Calculated properties

Formula  Space group  System  Method  Result  experiment
double perovskite Ba<sub>2</sub>ZnMoO<sub>6</sub>  -  -  DFT-r2SCAN  mass density 6.62 g/cm³; formation energy with respect to competing phases -6 meV/atom; cohesive energy (E<sub>coh</sub>) 5.41 eV per atom  -
MgCd<sub>3</sub>Cl<sub>8</sub>  R-3m, no. 166  gap: HSE06, wavelength: 589, thickness: 500  an independent-particle absorption spectrum (r2SCAN+rVV10, shifted to HSE06's gap)  V<sub>d</sub> 40.4  -
BiICl2  C2/m  (001) surface, against: InP  r2SCAN+rVV10  E<sub>vac</sub> − E<sub>VBM</sub> (semilocal DFT) 7.05 eV; χ (semilocal DFT) 4.20 eV  -
BaMgPt  P4/nmm, no. 129  -  DFT-r2SCAN  E<sub>form</sub> -0.75 eV per atom  -
beta-brass (CuZn)  -  -  DFT-r2SCAN  average volume per atom 12.4 Å³/atom  volume 12.77 Å³/atom (diffraction)
Na<sub>2</sub>Al<sub>2</sub>Si<sub>3</sub>O<sub>10</sub>  P-1, no. 2  -  DFT-HSE06  calculated E<sub>g</sub> (direct) 6.79 eV  -
LiBaPt<sub>2</sub>Al<sub>2</sub> (0001) surface  P-3m1, no. 164  different surface termination  r2SCAN+rVV10  specific surface energy 1.10 J/m2  -
Mg<sub>2</sub>Zr<sub>3</sub>  P-3m1, no. 164  -  r2SCAN+rVV10  net spin moment 0.00 μB/atom  -
Sr<sub>3</sub>NiRh  R3m, no. 160  -  r2SCAN+rVV10  mass density 4.03 g/cm³; cohesive energy (E<sub>coh</sub>) 3.43 eV per atom; D(E<sub>F</sub>) 1.06 per eV per atom  -
(111) diamond surface with 2/3 ML F and 1/3 ML H coverage at a strain of −1.5%  -  -  Ours   (r2SCAN)  ionization potential (IP) 6.59 eV; electron affinity energy 2.19 eV  -
ScSBr  F-43m, no. 216  -  DFT-PBEsol  mass density 3.40 g/cm³  -
CaMg2F6  P-31m  ion: Mn2+, site: Ca  r2SCAN+U, scaled to measurement  Mn²⁺ emission energy (r2SCAN+U) 2.42 eV  -
NbSe<sub>2</sub>Br<sub>2</sub> (001) surface  C2/m, no. 12  -  r2SCAN+rVV10  E<sub>vac</sub> − E<sub>VBM</sub> (semilocal DFT) 5.35 eV; χ (semilocal DFT) 4.29 eV  -
TiN on 1.8 nm HfO2 and 0.4 nm SiO2, cap plane with 1 Al, oxygen plane with 2 N, contact plane with 4 Hf  -  -  DFT-PBE  work of separation 7.19 J/m2  -
Nb<sub>3</sub>NiSi<sub>3</sub>  Immm, no. 71  -  DFT-r2SCAN  mass density 6.74 g/cm³; cohesive energy (E<sub>coh</sub>) 6.12 eV per atom; D(E<sub>F</sub>) 0.285 per eV per atom  -
BaPo  Fm-3m, no. 225  -  r2SCAN+rVV10  E<sub>form</sub> -1.86 eV per atom  -
MoS2: monolayer MoS2 with 1 Ni and 3 O added, structure 7f3ade  -  -  Ours   (PBEsol)  energy relative to the starting structure -2.47 eV  -
PtRhO<sub>2</sub>N  P2<sub>1</sub>/c, no. 14  -  DFT-r2SCAN  mass density 11.00 g/cm³; formation energy with respect to competing phases 307 meV/atom; cohesive energy (E<sub>coh</sub>) 4.59 eV per atom  -
Sn<sub>2</sub>OSe  Pnma, no. 62  -  DFT-r2SCAN  E<sub>form</sub> -0.84 eV per atom  -
ThU<sub>3</sub>Al<sub>8</sub>  R3m, no. 160  -  DFT-r2SCAN  mass density 7.97 g/cm³; formation energy with respect to competing phases 7 meV/atom; cohesive energy (E<sub>coh</sub>) 4.59 eV per atom; D(E<sub>F</sub>) 0.67 per eV per atom  -
GaSbO<sub>4</sub>  Cmmm, no. 65  -  optB86b-vdW  net spin moment 0.00 μB/atom  -
Ti<sub>2</sub>Ta<sub>2</sub>Al<sub>2</sub>C<sub>5</sub>  R-3m, no. 166  -  DFT-r2SCAN  E<sub>form</sub> -0.64 eV per atom  -
Ni7B2  C2/c  -  DFT-r2SCAN  average volume per atom 9.3 Å³/atom  -
MgSb<sub>2</sub>As<sub>2</sub>  P4<sub>1</sub>2<sub>1</sub>2, no. 92  interstitial H atom (H<sub>i</sub>)  the study of a defect (r2SCAN, against HSE06's band edges)  defect formation energy (DFE) with E<sub>F</sub> at the center of the band gap, under defect-favoring growth conditions 0.99 eV  -